First-principles data

CoFe (C2/m), +3% biaxial strain in the (001) plane / EAM (force field) (remark: doubtful: this method may have relaxed the cell to another structure than the given one) / cell volume per atom 11.2 Å³/atom; vs expt.: unstrained CoFe (Pm-3m): volume 11.66 Å³/atom (diffraction)